Computed values

Q: What does PW91 give for hexagonal Sc2Zn2CP2 [P-6m2] ((0001) in-plane biaxial strain of -1.2%)?
A: The DOS at E_F is 0.191 states/eV per atom.

Q: What does revPBE give for monoclinic Ta5Nb [P2/m]?
A: The DOS at E_F is 1.233 states/eV per atom.

Q: What does GGA-PBE give for orthorhombic CuZnGaSb2 [Pmmm] (remark: doubtful)?
A: The DOS at E_F is 0.450 states/eV per atom.

Experiment gives unstrained MnS (Fm-3m) an ordered moment of 4.54 μB (for Mn, at 4.2 K, by neutron diffraction).
Q: What does GGA-PBEsol give for hexagonal manganese monosulfide (MnS) [P63/mmc] (strained +2.25% in shear between [1-100] and [0001])?
A: The DOS at E_F is 0.044 states/eV per atom and the largest local magnetic moment (spin contribution) is 3.892 μB.

Task: estimate the WC result for cubic copper(II) oxide (CuO) [Fm-3m].
Answer: DOS at E_F 0.710 states/eV per atom and mean Fermi velocity ⟨v_F⟩ 4.764 10⁵ m/s

Q: What does r²SCAN give for IrNiSi [F-43m] (on the lattice of CoNiSi)?
A: The DOS at E_F is 0.655 states/eV per atom and the mean Fermi velocity ⟨v_F⟩ is 4.214 10⁵ m/s.

Q: What does r²SCAN give for CaF2-type cobalt disilicide?
A: The DOS at E_F is 0.321 states/eV per atom and the mean Fermi velocity ⟨v_F⟩ is 7.958 10⁵ m/s.

Task: estimate the r²SCAN result for hexagonal TaSiC2 [P63mc] (12 GPa).
Answer: DOS at E_F 0.325 states/eV per atom

Task: estimate the r²SCAN result for cubic titanium monocarbide (TiC) [Fm-3m] (constrained to the VC lattice).
Answer: DOS at E_F 0.124 states/eV per atom

Q: What does GGA-PBE give for CoNiSi4 [R-3m] (+0.75% uniaxial strain along [11-20])?
A: The DOS at E_F is 0.200 states/eV per atom, the elastic strain energy is 0.489 meV/atom and the uniaxial stress (tension positive) is 1.566 GPa.

Task: estimate the r²SCAN result for tetragonal Pb2MgH6 [I4/mmm].
Answer: DOS at E_F 0.057 states/eV per atom

Q: What does GFN1-xTB (tight binding) give for cubic Si4Ge3C [P-43m]?
A: The DOS at E_F is 0.103 states/eV per atom.

Task: estimate the GGA-PBE result for rhombohedral CoIr3Sn4 [R3].
Answer: DOS at E_F 0.201 states/eV per atom

Task: estimate the vdW-DF-cx result for tetragonal Ba2TiNbO6 [P4/mmm] (+2% [100] uniaxial strain).
Answer: DOS at E_F 0.205 states/eV per atom, elastic strain energy 4.623 meV/atom and uniaxial stress (tension positive) 5.462 GPa

Q: What does GGA-PBEsol give for TaNbC2 [P-6m2] (at 3 GPa)?
A: The DOS at E_F is 0.370 states/eV per atom and the mean Fermi velocity ⟨v_F⟩ is 5.401 10⁵ m/s.

Q: What does WC give for MnBN2 [P-6m2]?
A: The DOS at E_F is 0.169 states/eV per atom and the mean Fermi velocity ⟨v_F⟩ is 0.809 10⁵ m/s.

Q: What does GGA-PBE give for orthorhombic AuHgPb8 [C222] ((010) in-plane biaxial strain of +1.5%) (remark: doubtful)?
A: The DOS at E_F is 0.456 states/eV per atom and the elastic strain energy is 2.268 meV/atom.

Q: What does LDA give for orthorhombic AuAgSn2 [Imm2] (constrained to the AuCuSn2 lattice)?
A: The DOS at E_F is 0.284 states/eV per atom.

Task: estimate the WC result for hexagonal LuAuSn [P63mc] (3 GPa).
Answer: DOS at E_F 0.145 states/eV per atom

Task: estimate the GGA-PBE result for hexagonal Si2GeC [P63mc] ((0001) in-plane biaxial strain of +3%).
Answer: DOS at E_F 0.166 states/eV per atom, elastic strain energy 16.00 meV/atom and average in-plane stress (σ_xx + σ_yy)/2 (tensile > 0) 5.679 GPa

Q: What does GGA-PBEsol give for monoclinic Pd3Cd3Sb2 [Pm] (+3% (010) biaxial strain, out-of-plane dimension fixed)?
A: The DOS at E_F is 0.448 states/eV per atom, the elastic strain energy is 18.10 meV/atom and the average in-plane stress (σ_xx + σ_yy)/2 (tensile > 0) is 4.647 GPa.

Q: What does r²SCAN+rVV10 give for trigonal Re2Se3Te [P3m1]?
A: The DOS at E_F is 0.659 states/eV per atom, the spin polarization ratio near the Fermi energy is 52.93 % and the largest local magnetic moment (spin contribution) is 0.886 μB.

Task: estimate the GGA-PBE result for tetragonal ZrPbS [P4/nmm] (-4.5% (001) biaxial strain, out-of-plane dimension fixed).
Answer: DOS at E_F 0.392 states/eV per atom and average in-plane stress (σ_xx + σ_yy)/2 (tensile > 0) -12.24 GPa

Task: estimate the GGA-PBEsol result for B1 cadmium telluride.
Answer: DOS at E_F 0.496 states/eV per atom and mean Fermi velocity ⟨v_F⟩ 5.605 10⁵ m/s

Measurements on unstrained MnO2 (P42/mnm) find an ordered moment of 2.34 μB (for Mn).
Q: What does GGA-PBEsol give for rutile manganese dioxide ((001) in-plane biaxial strain of +1.2%)?
A: The DOS at E_F is 0.238 states/eV per atom, the largest local magnetic moment (spin contribution) is 2.139 μB, the elastic strain energy is 3.536 meV/atom and the average in-plane stress (σ_xx + σ_yy)/2 (tensile > 0) is 5.163 GPa.

Q: What does PW91 give for hexagonal Mn3Co3AsP2 [P-62m]?
A: The DOS at E_F is 0.546 states/eV per atom, the spin polarization ratio near the Fermi energy is -33.38 % and the largest local magnetic moment (spin contribution) is 2.810 μB.

Task: estimate the GGA-PBEsol result for orthorhombic SnZnTe2 [Pmmn] (4 GPa).
Answer: DOS at E_F 0.344 states/eV per atom

Q: What does PBE+D3(BJ)+SOC give for Au7Ag [Pmmm]?
A: The DOS at E_F is 0.313 states/eV per atom.

Task: estimate the GGA-PBEsol result for tetragonal ScAg4 [I4/m] (6 GPa).
Answer: DOS at E_F 0.334 states/eV per atom

Task: estimate the WC result for trigonal Bi2SbS3 [P-3m1] (1.5 GPa) (remark: doubtful).
Answer: DOS at E_F 0.501 states/eV per atom

Q: What does GGA-PBEsol give for trigonal WSiC2 [P3m1]?
A: The DOS at E_F is 0.261 states/eV per atom and the mean Fermi velocity ⟨v_F⟩ is 4.701 10⁵ m/s.

Q: What does r²SCAN give for trigonal PbSiCSn [P3m1]?
A: The DOS at E_F is 0.261 states/eV per atom.